Computed values

DFT (PBE) gives HfTaRe [Imma] a density of states within about 0.4 eV of the Fermi energy of 0.484 states/eV per atom. DFT (PBEsol) gives YAl4N5 [Immm] a mass per unit volume of 4.584 g/cm3, an avg. NN distance rNN of 2.032 Å, an a of 2.950 Å, a unit-cell parameter b of 4.393 Å, a unit-cell edge length c of 14.92 Å and an average distance from Al to its 6 nearest neighbors of 2.103 Å. DFT (PBEsol) gives a (112̄0) slab of SnGe₂ [P3m1] (8.5-Å-thick slab passivated with hydrogen) an ionization potential of 4.45 eV. PBE+D3(BJ) gives Bi₇SbTe₁₂ [R3m] a mixing energy relative to Bi₂Te₃ and Sb₂Te₃ in the R3̄m structure of 0.882 meV/atom. PBE+D3 gives Al₂AsPO₈ [I4̄] (remark: doubtful: it includes the strain energy of another functional's geometry) a formation energy per atom of -2.08 eV per atom. BLYP gives the (111) surface of Cu [Fm-3m] (22.6 Å film) a density of states within about 0.2 eV of the Fermi energy of 0.304 states/eV per atom. DFT (PBE) gives a (110) slab of aluminum arsenide (AlAs) (film 14.1 angstroms in thickness) an ionization potential of 5.21 eV. When AlAs (F-43m) is measured, the ionisation energy is 6 eV. PW91 gives a (010) slab of Ge₂SiN₄ [P2₁/m] (film 7.6 angstroms in thickness) a calculated lowest direct bandgap of 0.970 eV. DFT (PBEsol) predicts that a neutral Ge interstitial in ordered Ge₀.₂₅Si₀.₇₅ [Amm2] (biaxially strained by +0.75% in the (112̄0) plane, cell of 32 atoms) has a greatest distance moved by any host atom of 0.173 Å. DFT (PBEsol) predicts that H₂NiO₂ [P3̄m1] ((0001) biaxial strain, ε∥ = +0.75%) has a maximum local spin moment of 1.590 Bohr magnetons. In experiments on unstrained H2NiO2 (beta, brucite type, P-3m1), the ordered moment is 2 μB (powder, for Ni, neutron diffraction). PW91 predicts that N substituting for O (site 2 of 4) in Ba3Hf2SnO9 [P4/mmm] (11.1% N) has a total spin magnetic moment of the cell of 1 Bohr magnetons and a maximum local spin moment of 0.378 Bohr magnetons. SevenNet-l3i5 (machine-learned potential) predicts that Hf₂Ti₂AlN₃ [P6₃/mmc] has a B0 of 186 GPa. r2SCAN meta-GGA gives a neutral In vacancy in Sc2InAl2N5 [R-3m] (40-atom cell) an average nearest-neighbor outward relaxation at the defect site of 0.086 Å and a greatest distance moved by any host atom of 0.097 Å. PET-MAD-S 1.6 (machine-learned potential) predicts that a (111) slab of Ca₂OsH₆ [Fm3̄m] (film 4.1 angstroms in thickness) has an E_surf of 0.62 J/m². LAK predicts that HfGeSi₄N₈ [P1] has a calculated energy band gap of 3.33 eV. PBE+D3 predicts that a (110) slab of B1 lithium chloride (film 14.3 angstroms in thickness) (remark: doubtful: it includes the strain energy of another functional's geometry) has an E_surf of 0.56 J/m². PBEsol+D3(BJ) predicts that In5P3As2 [R3m] has a calculated energy band gap of 0.15 eV. As measured, In5P3As2 (alloy, F-43m) has a band gap of 0.93 eV (film, 4 K, photoluminescence). DFT-LDA predicts that a (0001) slab of ordered Sn₀.₅Ge₀.₅ [R3̄m] (7.1-Å-thick slab passivated with hydrogen) has a conduction band minimum below the vacuum level of 4.62 eV. AM05 gives gallium arsenide (GaAs) [P6₃/mmc] a density of states within about 0.4 eV of the Fermi energy of 0.468 states/eV per atom. HSE06+D3(BJ) gives a (112̄0) slab of Al₃PAsSb [P3m1] (film 8.2 angstroms in thickness) a calculated lowest direct bandgap of 1.837 eV. MACE-MPA-0 (machine-learned potential) predicts that ScIn2AlO6 [Cm] has an average volume per atom of 12.2 Å3/atom. PBE+D3(BJ) gives a neutral S-on-Cd antisite (site 3 of 3) in MgCd3Zn2S6 [P1] (24-atom cell) a calculated largest Eg near the Fermi energy of 0.492 eV and a calculated energy separation between the highest filled and lowest empty states of 0.041 eV. DFT (PBEsol) predicts that a (001) slab of Ti₄NbN₅ [Immm] (film 22.6 angstroms in thickness) has a calculated energy band gap of 0.00 eV. DFT (PBEsol) predicts that a (112̄0) slab of ordered In₀.₄Ga₀.₄Al₀.₂As [R3m] (film 4.1 angstroms in thickness) has an E_surf of 0.50 J/m². DFT (PBEsol) predicts that Sc₄In₂O₉ [Cm] has an average distance from In to its 6 nearest neighbors of 2.206 Å and an average distance from Sc to its 6 nearest neighbors of 2.147 Å. DFT (PBE) predicts that a (112̄0) slab of GeSiCSn [R3m] (film 3.7 angstroms in thickness) has a conduction band minimum below the vacuum level of 3.95 eV. DFT (PBE) gives a (010) slab of ordered ScTa₀.₅Nb₀.₅O₄ [Cmmm] (film 3.5 angstroms in thickness) an ionization potential of 6.39 eV. r2SCAN+rVV10 gives the (001) surface of W2MoSi6 [C222] (6.6 Å film) (remark: doubtful: it includes the strain energy of another functional's geometry) an E_surf of 2.44 J/m². r2SCAN+rVV10 predicts that a (001) slab of indium (In) [I4̄3d] (film 9.0 angstroms in thickness) (remark: doubtful) has a density of states within about 0.2 eV of the Fermi energy of 0.408 states/eV per atom. DFT (PBEsol) predicts that the (100) surface of RhTe2 [Pnnm] (8.1 Å film) has a density of states within about 0.2 eV of the Fermi energy of 0.638 states/eV per atom. PET-OMat-S+D3(BJ) (machine-learned potential) predicts that a neutral Sc vacancy (site 2 of 2) in YSc2InN4 [I-4m2] (32-atom cell, from the pure elements) has a formation energy of 9.05 eV. DFT (PBE) predicts that a (112̄0) slab of α-germanium telluride (film 8.4 angstroms in thickness) has an avg. NN distance rNN of 2.811 Å, an extent of the slab's atomic coordinates along the surface normal of 6.546 Å and a minimum interatomic distance of 2.811 Å.